| Crystal | Space group | System | Theory | Remark | Result | observed |
|---|---|---|---|---|---|---|
| NaTlO<sub>2</sub> | R-3m | neutral Cu interstitial, 28 atoms per supercell, pure elements as reference | PBE | - | defect formation energy 1.96 eV | - |
| Mo<sub>2</sub>S<sub>3</sub>Se | P3m1 | neutral Se vacancy defect, 24 atoms per supercell, pure elements as reference | LDA | - | defect formation energy 2.72 eV | - |
| BaSrHgBi<sub>2</sub> | Ima2 | - | revTPSS | doubtful: it includes the strain energy of another functional's geometry | energy of mixing from Ba2HgBi2 and Sr2HgBi2 in the Ibam structure 7.560 meV/atom | - |
| zirconium nitride (ZrN) | P6<sub>3</sub>/mmc | Nb dopant on a Zr site, 1 of 18 replaced | PBEsol | - | substitution energy 1.25 eV | - |
| Si<sub>4</sub>GeC<sub>3</sub> | P3m1 | - | GFN1-xTB (tight binding) | doubtful: the cell and its end members may not have kept one structure | energy of mixing from SiC and SiGe in the P63mc structure 177.6 meV/atom | - |
| Co<sub>2</sub>ZrSi<sub>2</sub> | I4/mmm | - | PBEsol | - | lattice constant a 3.709 Å; lattice constant c 9.604 Å; density 6.666 g/cm³; mean distance to the nearest neighbour 2.355 Å; shortest distance between two atoms 2.226 Å | - |
| BaPbSn2O6 | Pmm2 | - | PBE | doubtful | calculated band gap 0.76 eV | - |
| LiIn<sub>3</sub> | Pm-3m | - | PBEsol | - | volume 22.4 Å³ per atom | - |
| rutile molybdenum dioxide | P4<sub>2</sub>/mnm | (001) face, 6.4 Å thick film | PBEsol | - | density of states within about 0.2 eV of the Fermi level 0.325 states/eV per atom | - |
| Al<sub>7</sub>AsSb<sub>6</sub> | R3m | - | PET-OMAD-S (machine-learned potential) | - | energy of formation -0.15 eV per atom | - |
| marcasite-type ruthenium diantimonide | - | (100) face, 15.0 Å thick film | PBE | - | calculated band gap 0.00 eV | bulk RuSb2 (marcasite, Pnnm): band gap 0.29 eV (single crystal, electrical resistivity) |
| TaNbO<sub>5</sub> | Pmm2 | Zr dopant on a Ta site (7-fold site), 1 of 4 replaced | PBE | doubtful | net spin moment of the cell 0.064 μB; largest spin moment on one atom 0.007 μB | - |
| WMoS3Se | P3m1 | P substituting for S (site 3 of 3), 16.7% P | PBE+D3(BJ) | - | lattice constant a 3.189 Å; lattice constant c 12.12 Å; mean distance from the doped site to its 3 nearest neighbours 2.419 Å; change in volume per atom -0.649 % | - |
| In<sub>5</sub>P<sub>2</sub>As<sub>2</sub>Sb | Imm2 | - | PBE | - | lowest optical phonon at the zone centre (negative if imaginary) 39.10 cm⁻¹ | - |
| LaPd2Ge2 | I4/mmm | (100) surface, 6.6 Å film | PBEsol+SOC | - | density of states within about 0.2 eV of the Fermi level 0.884 states/eV per atom | - |
| TiNbC<sub>2</sub> | R-3m | N dopant on a C site, 1 of 14 replaced | r²SCAN+rVV10 | doubtful: it includes the strain energy of another functional's geometry | substitution energy -1.64 eV | - |
| GeSi<sub>2</sub>N<sub>4</sub> | Pm | Al dopant on a Si site (site 1 of 4), 1 of 12 replaced | PBEsol | - | substitution energy 1.34 eV | - |
| zinc metagermanate (ZnGeO<sub>3</sub>) | C2/m | - | PBEsol | - | highest zone-centre vibration of the computed cell 761.8 cm⁻¹ | - |
| RuCoNiGe<sub>6</sub> | Imm2 | (110) face, 13.1 Å thick film | PBEsol | - | mean distance to the nearest neighbour 2.404 Å; distance between the film's outermost nuclei 11.24 Å; shortest distance between two atoms 2.365 Å | - |
| CdHgTe2 | P3m1 | - | rSCAN | doubtful: it includes the strain energy of another functional's geometry | energy of formation -0.37 eV per atom | - |
| Ga₂InAlS₆ | R3, No. 146 | - | PW91 | - | hole mass (harmonic mean over directions) 0.651 m_e; energy of mixing from InGaS3 and AlGaS3 in the R3c structure 1.492 meV/atom | - |
| Zn<sub>2</sub>SeTe | R3m | (11-20) face, 4.2 Å thick film | LDA | - | surface energy 0.36 J/m² | - |
| SnMgO2 | Aem2 | sheet, 1 layer | LDA | - | hole mass (harmonic mean over directions) 1.503 m_e | - |
| In<sub>3</sub>AlP<sub>4</sub> | P3m1 | (11-20) face, 4.1 Å thick film | PBEsol | - | electron affinity 3.70 eV | - |